BaTiV$_2$O$_8$ (P$\bar{3}$m1), at the lattice parameters of BaHfV$_2$O$_8$; PBEsol+U; theoretical smallest direct gap: 2.602 eV
K$_4$CdAs$_2$ (R$\bar{3}$m); r2SCAN; volume: 38.4 Å³ per atom [expt.: volume 38.42 Å³/atom (diffraction)]
MgIn$_2$GeO$_6$ (R3); SevenNet-0+D3(BJ) (machine-learned potential); lowest optical phonon at the zone centre (negative if imaginary): 134.9 cm⁻¹
Hf$_2$RuZn (P4/mmm); PBEsol; volume: 17.0 Å³ per atom
ordered NbAs$_{0.75}$P$_{0.25}$ (C2); r2SCAN; mean distance from As to its 6 nearest neighbours: 2.613 Å; mean distance from P to its 6 nearest neighbours: 2.584 Å
NbVPd$_2$ (P4/mmm); MACE-MPA-0 (machine-learned potential); bulk modulus: 184 GPa
CoSb2-type IrN$_2$, -2.4% axial strain in the [010] direction; SevenNet-l3i5 (machine-learned potential); volume: 9.3 Å³ per atom
Ti$_2$NiAu (P4mm), (100) biaxial strain, ε = +1.2%; SCAN+rVV10; density of states within about 0.2 eV of the Fermi level: 0.740 states/eV per atom; mean Fermi velocity: 2.940 10⁵ m/s
NbVAu$_2$ (P4/mmm); optB88-vdW; theoretical band gap: 0.00 eV
Mg3HgO4 (P-43m); r2SCAN; mean electron mass: 0.26 electron masses
Tl$_2$BaSn$_2$Te$_4$ (C2/m), ε = +3% along [010], all other strain components zero; HSE06; theoretical smallest direct gap: 1.185 eV
In3GaP2As2 (Amm2), +2.25% shear strain between [100] and [010]; evGW@r2SCAN; theoretical smallest direct gap: 0.835 eV
MgTaN$_2$ (R$\bar{3}$m); BEEF-vdW; theoretical band gap: 0.00 eV
BaMo2O4 (Imma); BEEF-vdW; energy of formation: -1.82 eV per atom
MnPd5P (P4/mmm), on the lattice of MnNi5P; r2SCAN (remark: without LO-TO splitting); top optical phonon: 544 cm⁻¹
TaSnS$_3$Se (P3m1); r2SCAN+D3(BJ); density of states within about 0.2 eV of the Fermi level: 0.414 states/eV per atom
K$_2$Mg$_2$AsP (P2$_1$/m), 2/2 superlattice; HSE06; theoretical band gap: 2.21 eV
LaYCu$_4$ (F$\bar{4}$3m); vdW-DF-cx (remark: doubtful: it includes the strain energy of another functional's geometry); energy of formation: -0.09 eV per atom
Nb2RuAl3 (R-3m); r2SCAN; resistivity at 300 K: 48.2 μΩ cm
Ti$_2$MoZn$_3$ (P4/mmm); PBEsol; lowest optical phonon at the zone centre (negative if imaginary): 95.56 cm⁻¹; resistivity from phonons at 300 K (along c): 64.17 μΩ cm; electron-phonon coupling constant λ: 0.737; electrons' mean free path at 300 K: 5.104 nm
PbCd$_3$S$_2$Te$_2$ (P3m1), at the lattice parameters of HgCd$_3$S$_2$Te$_2$; PBEsol (remark: without LO-TO splitting); top optical phonon: 274 cm⁻¹
rhombohedral Mn2FeMoO6 (R3); PBEsol (remark: doubtful); lowest optical phonon at the zone centre (negative if imaginary): 113.5 cm⁻¹
Ba$_2$GaTaO$_6$ (P4/mmm); PBEsol; elastic constant C33: 222.0 GPa; elastic constant C44: 106.6 GPa; Poisson's ratio (Hill average): 0.239; longitudinal speed of sound in a polycrystal: 6.175 km/s; transverse speed of sound in a polycrystal: 3.614 km/s; elastic Debye temperature: 505.8 K
MgCd$_3$S$_3$Se (P3m1); WC; volume: 25.3 Å³ per atom